DFT results

We ran PBE on Fe₄NiB₂As (I4/mcm) and found that its calculated gap between filled and empty bands at the mesh's k-points, which can be wider than the band gap (0 if under 0.1 eV) is 0.00 eV.
We ran LAK on VAl (P-6m2) and found that its volume is 14.6 Å³ per atom.
When Rb2CsScF6 (I4/m) is calculated with PBEsol, the mean electron effective mass is 0.51 electron masses.
When YSc₂InN₄ (R3m) (-0.75% biaxial strain parallel to (0001)) is calculated with PBE, the calculated band gap is 0.72 eV.
When InCrCN (P4/mmm) is calculated with PW91, the density of states within about 0.2 eV of the Fermi level is 0.503 states/eV per atom, the mean Fermi velocity is 3.789 10⁵ m/s, the spin polarisation near the Fermi level is 51.47 % and the largest spin moment on one atom is 2.691 μB.
When Ga2PAs (Pmn21) (on the lattice of In2PAs) is calculated with PET-OMat-S+D3(BJ) (machine-learned potential), the shear modulus (Hill average) is 32.77 GPa, the Young's modulus (Hill average) is 62.95 GPa, the Poisson's ratio (Hill average) is -0.040, the longitudinal speed of sound in a polycrystal is 4.093 km/s, the transverse speed of sound in a polycrystal is 2.949 km/s and the elastic Debye temperature is 316.3 K.
When VTaO₄ (Cmmm) is calculated with PBE, the longest distance from V to its first shell of neighbours is 2.052 Å.
We ran PBEsol on HgZnSeTe (R3m) (-3% biaxial strain parallel to (101̄0), zero out-of-plane strain) and found that its lowest optical phonon at the zone centre (negative if imaginary) is 13.03 cm⁻¹.
When wurtzite SiGe (+2.4% biaxial strain parallel to (112̄0)) is calculated with GFN1-xTB (tight binding), the lowest optical phonon at the zone centre (negative if imaginary) is 66.71 cm⁻¹.
When Al₂NAs (P3m1) is calculated with LDA, the density of states within about 0.4 eV of the Fermi level is 0.252 states/eV per atom.
When Cd₅Zn₃Te₈ (Cm) is calculated with PBE, the mean distance from the Zn site to its 4 nearest neighbours is 2.707 Å.
When TiTaAg₂ (P2/m) is calculated with PET-OMat-S (machine-learned potential) (remark: without LO-TO splitting), the highest zone-center phonon frequency is 188 cm⁻¹.
We ran HSE06 on LaBiAl₂O₆ (P4₂/mcm) (remark: doubtful: it includes the strain energy of another functional's geometry) and found that its energy relative to the I-42m order is 3.676 meV/atom.
When FeZn₂As₂O₈ (P2₁/c) is calculated with PBE+U, the lattice constant a is 5.360 Å, the lattice constant b is 8.671 Å, the lattice constant c is 9.088 Å and the β of the conventional cell is 119.9 °.
We ran PBEsol on LiLaCdAs2 (Pmmm) and found that its density is 6.411 g/cm³, its mean distance to the nearest neighbour is 2.792 Å, its lattice constant a is 4.059 Å, its lattice constant b is 4.133 Å, its lattice constant c is 6.301 Å and its mean distance from the As site to its first shell of neighbours is 2.641 Å.
We ran LDA on rock-salt NbC (Fm-3m) and found that its calculated band gap is 0.00 eV. When it is measured, the band gap is 0 eV (a metal, no gap).
When Sn₃GeO₈ (C2/m) is calculated with PBEsol, the hole mass (harmonic mean over directions) is 1.438 m_e.
When Fe₂Co₃PtNi₂ (Pmmm) (-2% biaxial strain parallel to (001)) is calculated with CHGNet 0.3.0 (machine-learned potential), the volume is 11.5 Å³ per atom.
We ran PBE on BaZnOSe (Pm) and found that its volume is 23.2 Å³ per atom.
We ran PET-OMat-S (machine-learned potential) on CoNiAu2Sn4 (P2/m) and found that its lowest optical phonon at the zone centre (negative if imaginary) is 56.03 cm⁻¹.
We ran PW91 on R-phase bismuth ferrite (+1.5% biaxial strain parallel to (0001)) and found that its net magnetic moment is 0.00 μB per atom. Experimentally, BiFeO3 (perovskite) has a saturation moment per atom of 0.01 μB (in a saturating field, 5 K, weak ferromagnetism of canted antiferromagnet, epitaxial film, SQUID magnetometry).
When cupric oxide (P4₂/mmc) is calculated with optB86b-vdW, the density of states within about 0.2 eV of the Fermi level is 0.564 states/eV per atom and the mean Fermi velocity is 2.918 10⁵ m/s.
When ZnMgGa2Ge2 (P3m1) is calculated with PET-OMat-S (machine-learned potential), the formation energy is 0.03 eV per atom.
We ran r²SCAN on ScAlN2 (R-3m) and found that its volume is 9.8 Å³ per atom.
We ran GW (G0W0 from PBE) on ScBN₂ (R3m) (constrained to the InBN₂ lattice) and found that its calculated band gap is 3.53 eV.
We ran MACE-MPA-0+D3(BJ) (machine-learned potential) on HfSi₂N₄ (Imma) and found that its volume is 10.0 Å³ per atom.
We ran PBEsol on GeSi₇ (Pm) (+4.5% shear, axes [010] and [100]) and found that its mean distance to the nearest neighbour is 2.346 Å, its shortest distance from Si to its first shell of neighbours is 2.339 Å and its longest distance from Si to its first shell of neighbours is 2.407 Å.
When a two-dimensional (2D) nanosheet of Al₅InTe₃Se₃ (biaxial strain ε∥ = +4%) is calculated with LDA (remark: doubtful), the electron affinity is 4.16 eV.
When In₄Se₃S (P3m1) is calculated with r2SCAN+rVV10, the hole mass (harmonic mean over directions) is 0.250 m_e, the shear modulus (Hill average) is 15.54 GPa, the Young's modulus (Hill average) is 39.50 GPa, the elastic constant C11 is 72.54 GPa and the elastic constant C12 is 24.73 GPa.
We ran PET-OMAD-S (machine-learned potential) on Hf₃Zr₂N₅ (Immm) (uniaxially strained by -3% along [010]) and found that its energy relative to the unstrained cell is 19.46 meV/atom and its uniaxial stress, positive in tension is -18.91 GPa.
We ran LDA on Au₂VCS (P6̄m2) and found that its density of states within about 0.2 eV of the Fermi level is 0.739 states/eV per atom.
We ran PBE+D3(BJ) on AgInSn (F4̄3m) and found that its volume is 25.8 Å³ per atom.